Computed values

## ScOF in No. 59
vdW-DF results
remark: doubtful: it includes the strain energy of another functional's geometry
ΔE_f: -4.11 eV atom⁻¹

## U-Cr compound UCr2 in No. 227
DFT-HSE06 results
electronic DOS in a window of about ±0.2 eV centered on the Fermi energy: 1.090 states/eV per atom

## C3H2F6O4S2 in P21, at 1 GPa
sX-LDA results
theoretical band gap E_g: 7.04 eV

## Ti2Fe2RhPdAl2 in No. 115
HSE12s results
remark: doubtful: the run may have ended in a false, metastable or unconverged electronic or spin state
electronic DOS in a window of about ±0.2 eV centered on the Fermi energy: 0.245 states/eV per atom
degree of spin polarisation around E_F: 96.09 %
largest local magnetic moment (spin contribution): 2.852 μ_B

## Nb-Ru-Ir-Cu compound NbRuIrCu in No. 47
revTPSS results
average volume per atom: 14.1 Å^3/atom

## Cs2SiF6 in No. 225
DFT-PBEsol results
remark: without LO-TO splitting
highest-frequency Γ mode without LO–TO splitting: 703 1/cm
experiment: highest zone-centre phonon = 723 cm⁻¹ (powder, infrared absorption in Nujol mull)

## NaSnF2Cl in No. 11
DFT-PBEsol results
remark: doubtful
hole eff. mass (directional harmonic avg.): 1.463 m_0

## COSe in No. 160
HSE06+D3 results
C33: 21.45 GPa
C44: 1.51 GPa
Poisson's ratio (Voigt–Reuss–Hill average): 0.253

## lead zinc sulfide (Pb2ZnS3) in No. 139
DFT-PBEsol results
average volume per atom: 23.2 Å^3/atom

## Ta-Pd-Cu-In compound TaPdCuIn in No. 216
DFT (LDA) results
ΔE_f: -0.11 eV atom⁻¹

## Fe5Pt4Co in P4/mmm
EAM (force field) results
average volume per atom: 12.5 Å^3/atom

## Ni-Cu-Al compound NiCuAl in No. 74, at 1.5 GPa
DFT-r2SCAN results
average volume per atom: 12.2 Å^3/atom

## C4H8N2O2Se in No. 2, +1.5% uniaxial strain along [010]
DSH results
theoretical band gap E_g: 5.03 eV

## WSnS3Se in No. 6
DFT (LDA) results
theoretical band gap E_g: 0.00 eV

## cobalt platinum nickel silicide (CoPtNi2Si4) in No. 38, Amm2 order with 50% unlike pairs
DFT (LDA) results
electronic DOS in a window of about ±0.4 eV centered on the Fermi energy: 0.377 states/eV per atom

## calcium cobalt germanide (CaCo2Ge2) in No. 139
r2SCAN+rVV10 results
theoretical band gap E_g: 0.00 eV

## Sc-Ru-Pd-Zn compound Sc4RuPd2Zn in No. 166
DFT-r2SCAN results
electronic DOS in a window of about ±0.2 eV centered on the Fermi energy: 0.522 states/eV per atom
G_Hill: 47.13 GPa
Hill Young's modulus E_H: 124.4 GPa
C11: 177.8 GPa
C12: 89.30 GPa
C13: 79.92 GPa

## sodium zinc antimonide (Na4ZnSb2) in No. 166
vdW-DF-cx results
hole eff. mass (directional harmonic avg.): 0.592 m_0

## CdHg2ZnTe4 in P-4m2
DFT-PBEsol results
incompressibility: 43 GPa

## BaSrCo2Rh4In8 in No. 10
PET-OMat-S (machine-learned potential) results
remark: without LO-TO splitting
highest-frequency Γ mode without LO–TO splitting: 194 1/cm

## Ta4WTe10 in R3m
DFT-r2SCAN results
electronic DOS in a window of about ±0.4 eV centered on the Fermi energy: 0.552 states/eV per atom

## iron titanium silicide (FeTi2Si2) in No. 12
mBEEF results
ΔE_f: -0.64 eV atom⁻¹

## C5H5BO4 in No. 14, +1.2% biaxial strain in the (001) plane
r2SCAN+D3(BJ)-ATM results
electron band mass: 5.73 m_0

## BaSr2MgSb2O in No. 107
DFT-HSE06 results
theoretical minimum vertical band gap: 1.421 eV